Computed values

Hf2Mn3Ir (space group R-3m), -1% biaxial strain in the (11-20) plane by HSEsol (remark: not the ground state) → net magnetic moment μ 1.38 Bohr magnetons per atom
intermetallic Ru3Al (space group #225) by DFT (PBEsol) → net magnetic moment μ 0.31 Bohr magnetons per atom
intermetallic Ti3Au (space group #139), with the lattice vectors of Ti3Cu by TPSS → DOS within ~0.2 eV of EF 1.316 states/eV per atom
calcium cadmium fluoride (CaCdF4) (space group #123) by DFT (PBEsol) → volume per atom 13.2 Å³ per atom
intermetallic TaPt5 (space group #12), biaxially strained by -1.5% in the (001) plane by r2SCAN meta-GGA → largest Pt–ligand distance in the first coordination shell 2.901 Å, out-of-plane strain ε⊥ for the (001) orientation 1.880 %
orthorhombic IrV by r2SCAN meta-GGA (remark: without LO-TO splitting) → ω_max(Γ) 348 cm^-1
intermetallic AuPdSn (space group #44) by DFT (PBEsol) → computed band-gap energy 0.00 eV
TiSnGe2O8 (space group Imm2) by HSE06 hybrid DFT → computed smallest valence-to-conduction band gap at the same k-point 3.489 eV
rock-salt AgCl by r2SCAN meta-GGA → orientationally averaged electronic relative permittivity εr,∞ 4.524, direction-averaged n(0) 2.127, double refraction (ne − no) 0.000; vs measured: electronic permittivity = 4, refractive index = 2.071 (chlorargyrite, at 589 nm)
gamma-TeO2 (space group #19), +4.5% [010]/[001] shear strain by PET-OMat-S (machine-learned potential) → strain energy per atom 3.963 meV/atom, tangential stress 1.637 GPa
Ag4TiSe4 (space group I-42m) by PET-OMAD-S+D3(BJ) (machine-learned potential) → frequency of the lowest Γ-point optical mode (negative values denote imaginary frequencies) 13.56 cm^-1
lead tin telluride (Pb4SnTe5) (space group #71) by r2SCAN meta-GGA → frequency of the lowest Γ-point optical mode (negative values denote imaginary frequencies) -42.10 cm^-1
Ba4PtPd (space group C2/m) by optB88-vdW → heat of formation -0.59 eV per atom
tantalum titanium aluminum nitride (Ta2TiAlN2) (space group #129) by PBEsol+DMFT → largest long-lived d-shell local moment in the paramagnetic state 0.246 Bohr magnetons, instantaneous d-shell moment (maximum over sites) 1.603 Bohr magnetons, quasiparticle mass renormalisation 1.140
cesium palladium hydride (Cs2PdH4) (space group #136), +2.4% uniaxial deformation along [001] by DFT-LDA → computed smallest valence-to-conduction band gap at the same k-point 2.892 eV
manganese nickel tin nitride (Mn5NiSn2N2) (space group #139) by HSE06 hybrid DFT (remark: doubtful: it includes the strain energy of another functional's geometry) → ΔE_mix vs. Pm-3m Mn3SnN and Pm-3m Ni3SnN -49.31 meV/atom